First-principles data

Calculations on trigonal BaSi2 in No. 164 (-0.75% biaxial strain in the (10-10) plane) with SevenNet-0 (machine-learned potential) (remark: without LO-TO splitting) yield a highest-frequency Γ mode without LO–TO splitting of 260 cm-1. As measured, BaSi2 (orthorhombic, Pnma) has a highest zone-centre phonon of 486 cm⁻¹ (film, Raman microscopy).
Calculations on PbPt3Ti3Si2 in No. 44 with AM05 (remark: doubtful: it includes the strain energy of another functional's geometry) yield a ΔE_f of -0.79 eV/atom.
Calculations on HfSrO3 in No. 63 (-1% biaxial strain in the (001) plane) with GGA-PBEsol yield a lowest zone-centre optic mode frequency (negative when imaginary) of -79.38 cm-1, an ε_∞ (isotropic average) of 4.485 and a directionally averaged long-wavelength refractive index of 2.118.
With GGA-PBEsol, we obtain for ordered Mg0.25Cd0.25Zn0.5S in No. 121 (remark: without LO-TO splitting) a highest-frequency Γ mode without LO–TO splitting of 369 cm-1.
Calculations on ZrBaN2 in No. 122 with optB86b-vdW yield a ΔE_f of -1.43 eV/atom.
With optB88-vdW, we obtain for ZnTe in F-43m (+3% shear strain between [001] and [110]) a strain energy E_s of 2.152 meV/atom and a τ of 0.748 GPa.
With GW (G₀W₀@LDA), we obtain for rock-salt AlN a computed bandgap energy of 6.11 eV. In experiments on AlN (2H, P63mc), the band gap is 6.2 eV (direct).
Calculations on GaCo2LiO4 in No. 121 with MACE-MPA-0 (machine-learned potential) (remark: not the ground state) yield a bulk modulus B_0 of 107 GPa.
With PET-OMAD-S (machine-learned potential), we obtain for AgSrP in No. 187 a volume of 22.8 Å³ per atom. In experiments on AgSrP (P63/mmc), the volume is 23.09 Å³/atom (diffraction).
With r2SCAN meta-GGA, we obtain for MgSbAs in Pna21 a hole eff. mass (directional harmonic avg.) of 0.506 m₀, a maximum zone-centre vibrational frequency of the computational cell of 300.8 cm-1 and an energy of mixing ΔE_mix (reference states: MgSb2 and MgAs2, both in space group Pna21) of 11.24 meV/atom.
Calculations on IrLaCa2Ba in No. 123 with r2SCAN meta-GGA yield a ΔE_f of -0.32 eV/atom.
Calculations on Pd5Sn in C2 with r2SCAN meta-GGA yield a lowest zone-centre optic mode frequency (negative when imaginary) of 68.43 cm-1.
With PBEsol+DMFT, we obtain for PdV8 in No. 139 a largest screened d-shell local moment in the paramagnetic phase of 0.253 Bohr magnetons, a max. d-shell μ_inst of 1.924 Bohr magnetons and a mass enhancement m*/m of 1.302.
Calculations on AlNi2Mo in No. 123 (+4.5% shear strain between [110] and [001]) with GGA-PBEsol yield a lowest zone-centre optic mode frequency (negative when imaginary) of 158.8 cm-1.
With AM05, we obtain for zinc-blende CdSe in No. 216 (+2% biaxial strain in the (110) plane) a volume of 29.3 Å³ per atom. Measurements on unstrained CdSe (P63mc) find a volume of 28.05 Å³/atom (diffraction).
Calculations on In2CuAgSe2Te2 in No. 5 with GGA-PBEsol yield a ΔE_f of -0.29 eV/atom.
With r2SCAN meta-GGA, we obtain for CuCaSrBa2 in No. 123 (on the lattice of Ba2SrCaAg) an average distance from each atom to its closest neighbor of 3.410 Å and an average distance from the Cu site to its 6 nearest neighbors of 3.188 Å.
Calculations on Ta2CO in P3m1 (on the lattice of Ta2CN) with HSE06 hybrid DFT yield an average DOS within approximately ±0.2 eV of the Fermi level of 0.109 states/eV per atom.
Calculations on Ga3PtPd2Zr3Li3 in No. 44 with r2SCAN meta-GGA yield a maximum zone-centre vibrational frequency of the computational cell of 405.4 cm-1 and an energy of mixing ΔE_mix (reference states: LiZrPtGa and LiZrPdGa, both in space group F-43m) of 0.493 meV/atom.
With M05, we obtain for ordered Mg0.6Cd0.4Se in No. 119 (on the lattice of Mg3Hg2Se5) a computed minimum direct band gap of 3.682 eV.
Calculations on PtHfS4 in No. 164 with HSE06+D3 (remark: without LO-TO splitting) yield a highest-frequency Γ mode without LO–TO splitting of 351 cm-1.
With rSCAN, we obtain for SnSiO4 in I-4 a volume of 17.8 Å³ per atom.
With DFT-LDA, we obtain for Cu2CaP in No. 119 a volume of 17.1 Å³ per atom.
Calculations on RuRh2Ta in No. 123 (on the lattice of TaRh2Ni) with HSE06 hybrid DFT yield an average DOS within approximately ±0.2 eV of the Fermi level of 0.505 states/eV per atom and a mean magnitude of the group velocity on the Fermi surface of 6.103 10⁵ m/s.